Computed values

| formula | space group | observed | theory | remark | result |
|---|---|---|---|---|---|
| FePS4 | P21/m | - | r2SCAN+rVV10 | - | largest atom-resolved magnetic moment 2.73 μ_B; magnetization 0.29 T; ferromagnetic stabilization energy relative to the lowest competing magnetic order 5 meV per magnetic atom |
| Ca2CuFeN2 | P42/mcm | - | HSE06 hybrid DFT | - | largest atom-resolved magnetic moment 2.56 μ_B; magnetization 0.37 T; ferromagnetic stabilization energy relative to the lowest competing magnetic order 18 meV per magnetic atom |
| CrCsCuSe3 | Cmcm | - | r2SCAN meta-GGA | the magnetic order is undecided | largest atom-resolved magnetic moment 2.93 μ_B; magnetization 0.18 T; absolute DOS spin polarization at EF 66 %; ferromagnetic stabilization energy relative to the lowest competing magnetic order 2 meV per magnetic atom |
| Ag2Cl4I2Re | P21/c | - | r2SCAN+rVV10 | - | largest atom-resolved magnetic moment 1.54 μ_B; magnetization 0.00 T; absolute DOS spin polarization at EF 0.0 %; ferromagnetic stabilization energy relative to the lowest competing magnetic order -38 meV per magnetic atom |
| BaCu2O5Y | Cmcm | - | r2SCAN meta-GGA | - | largest atom-resolved magnetic moment 0.15 μ_B; magnetization 0.00 T; absolute DOS spin polarization at EF 0.0 %; ferromagnetic stabilization energy relative to the lowest competing magnetic order 1 meV per magnetic atom |
| Br6Rb2Ta | Fm-3m | - | r2SCAN+rVV10 | - | largest atom-resolved magnetic moment 0.61 μ_B; magnetization 0.04 T; ferromagnetic stabilization energy relative to the lowest competing magnetic order 4 meV per magnetic atom |
| AgCoF3 | Imma | - | r2SCAN meta-GGA | - | largest atom-resolved magnetic moment 2.60 μ_B; magnetization 0.00 T; ferromagnetic stabilization energy relative to the lowest competing magnetic order -29 meV per magnetic atom |
| BIr2Os4U2 | I4/mmm | - | r2SCAN meta-GGA | - | largest atom-resolved magnetic moment 0.87 μ_B; magnetization 0.09 T; absolute DOS spin polarization at EF 63 %; ferromagnetic stabilization energy relative to the lowest competing magnetic order 4 meV per magnetic atom |
| Cl6Cr2Cs | Fd-3m | - | DFT (PBE) | - | largest atom-resolved magnetic moment 3.08 μ_B; magnetization 0.32 T; absolute DOS spin polarization at EF 100 %; ferromagnetic stabilization energy relative to the lowest competing magnetic order 25 meV per magnetic atom |
| CrO6OsSr2 | P21/m | CrO6OsSr2 (R-3): ordered moment 2.03 μB (for Cr, 2 K, neutron powder diffraction), saturation moment per atom 0.022 μB (polycrystal, 4.5 K, vibrating-sample magnetometry up to 35 T) | r2SCAN+U | - | largest atom-resolved magnetic moment 2.29 μ_B; magnetization 0.00 T; ferromagnetic stabilization energy relative to the lowest competing magnetic order -224 meV per magnetic atom |
| Co3Fe11Pt2 | Pm-3m | - | r2SCAN meta-GGA | - | largest atom-resolved magnetic moment 3.10 μ_B; magnetization 2.28 T; absolute DOS spin polarization at EF 1 %; ferromagnetic stabilization energy relative to the lowest competing magnetic order 180 meV per magnetic atom |
| Be3MnO4 | P21 | - | r2SCAN+U | - | largest atom-resolved magnetic moment 3.99 μ_B; magnetization 0.00 T; ferromagnetic stabilization energy relative to the lowest competing magnetic order -50.3 meV per magnetic atom |